Task: estimate the EAM (force field) result for MgZrAg (P4/nmm) (remark: doubtful: it relaxed to a cell whose proportions differ from the given one's by over 8%).
Answer: isotropic shear modulus μ (Hill approximation) 18.49 GPa, Hill-averaged Young's modulus 50.89 GPa, elastic stiffness coefficient c11 73.20 GPa, elastic stiffness coefficient c12 69.64 GPa, elastic stiffness coefficient c13 65.96 GPa and elastic stiffness coefficient c33 69.64 GPa

Q: What does DFT-r2SCAN give for SiO2 (P21/c) ((100) plane strained biaxially by -0.75%) (remark: doubtful; without LO-TO splitting)?
A: The highest phonon wavenumber at q = 0 (without LO–TO splitting) is 1270 cm⁻¹.
In experiments on unstrained SiO2 (P42/mnm), the highest zone-centre phonon is 966.2 cm⁻¹ (Raman).

Task: estimate the B1WC result for RaAs2O6 (P-31m) ([1-100] axis strained uniaxially by +2.4%).
Answer: calculated smallest direct gap 5.096 eV

Task: estimate the DD-RSH-CAM result for RhSeBr (P3m1).
Answer: calculated band gap 1.90 eV

Task: estimate the DFT-HSE06 result for In3AlNAs3 (P3m1) (+1.2% biaxial strain in the (0001) plane).
Answer: calculated band gap 0.00 eV

Task: estimate the DFT-PBEsol result for GaScAg2S4 (I-42m).
Answer: mean atomic volume 22.0 A^3/atom

Q: What does r2SCAN+D3(BJ) give for ordered Hf0.5Zr0.25Ti0.25Se2 (P2) ((100) plane strained biaxially by -0.8%)?
A: The mean atomic volume is 24.1 A^3/atom.

Q: What does r2SCAN+D3(BJ) give for ordered W0.25Mo0.75S1.5Se0.5 (Imm2) ([001], [100] shear strain component = +3.6%)?
A: The electron band mass is 0.62 m0.

Q: What does SevenNet-l3i5 (machine-learned potential) give for InPt2Y2 (P4/mbm)?
A: The minimum optical phonon frequency ω_min at the Γ point (imaginary modes negative) is 42.06 cm⁻¹.

Task: estimate the PET-OMat-S (machine-learned potential) result for ordered In0.25Al0.75As0.25Sb0.75 (P3m1).
Answer: mean atomic volume 30.1 A^3/atom

Task: estimate the r2SCAN+D3(BJ) result for LaFCl2 (P63/mmc) ((0001) plane strained biaxially by -0.8%).
Answer: mean atomic volume 23.6 A^3/atom

Task: estimate the SevenNet-l3i5 (machine-learned potential) result for Li2CrI4 (C2/m).
Answer: mean atomic volume 31.5 A^3/atom

Q: What does DFT-HSE06 give for Ba2SrZr3O9 (Pm) (on the lattice of Ba2SrTi3O9)?
A: The calculated smallest direct gap is 5.208 eV.

Q: What does MACE-MPA-0 (machine-learned potential) give for CuIr4 (I4/m)?
A: The elastic stiffness coefficient c44 is 165.5 GPa, the VRH Poisson's ratio is 0.320, the longitudinal sound velocity vl (polycrystalline) is 5.164 km s⁻¹, the speed of sound (shear waves, polycrystal) is 2.655 km s⁻¹ and the Debye temperature ΘD from the average sound velocity is 367.7 K.

Q: What does r2SCAN+SOC give for Ti3SbO2 (P-3m1) (pressure: 3 GPa)?
A: The mean density of states in a window of roughly ±0.2 eV centred on EF is 0.785 states/eV per atom.

Q: What does MVS give for VNiLa2O6 (R-3)?
A: The mean density of states in a window of roughly ±0.2 eV centred on EF is 0.540 states/eV per atom, the degree of spin polarisation around EF is -100 % and the largest local spin magnetic moment μ_spin is 1.626 μB.